DFT results

1. rhombohedral Ga2W3Hf3 (space group R32), +0.5% biaxial strain parallel to (0001): AM05 DOS within ~0.2 eV of EF 1.027 states/eV per atom
2. tetragonal TaLaO4 (space group P-4m2): r2SCAN volume 12.5 Å³/atom; vs measured: TaLaO4 (Cmc21): volume = 13.70 Å³/atom (diffraction)
3. hexagonal Al2ScAs3 (space group P-6m2), lattice parameters set to ScAl2P3 values: r2SCAN DOS within ~0.2 eV of EF 0.169 states/eV per atom
4. cubic AlRu (space group Pm-3m), lattice parameters set to CoAl values: PBEsol bulk modulus 419 GPa
5. trigonal CdMgSTe (space group P3m1), +1% biaxial strain parallel to (0001): PET-OMAD-S (machine-learned potential) lowest zone-center optical phonon frequency (negative if imaginary) 39.67 cm⁻¹
6. baddeleyite (ZrO2), -2% biaxial strain parallel to (001): PBEsol (remark: doubtful) hole effective mass (harmonic mean over directions) 3.354 mₑ
7. monoclinic ZrSi5N8 (space group Pm), -1.5% biaxial strain parallel to (010): PBE volume 11.4 Å³/atom
8. TiCu (space group P-6m2), -2.4% biaxial strain in the (0001) plane, other dimensions held: EAM (force field) (remark: doubtful: it relaxed to a cell whose proportions differ from the given one's by over 8%) lowest zone-center optical phonon frequency (negative if imaginary) 113.1 cm⁻¹
9. ZrSe2, 2D form, uniaxially strained in-plane by +6%, normal to a shortest lattice vector, remaining dimensions unchanged: GFN1-xTB (tight binding) energy relative to the unstrained structure 21.79 meV atom⁻¹, in-plane uniaxial stress (+ tensile, − compressive) 2.557 N/m
10. Ti2Si3C5 (space group R3m), +3% biaxial strain in the (0001) plane: r2SCAN volume 11.9 Å³/atom
11. monoclinic AlCr2NbP4 (space group Pm), under 6 GPa: PBE computed Eg 0.00 eV
12. SnS2, 2D form: HSE06@PBE computed smallest valence-to-conduction band gap at the same k-point 2.625 eV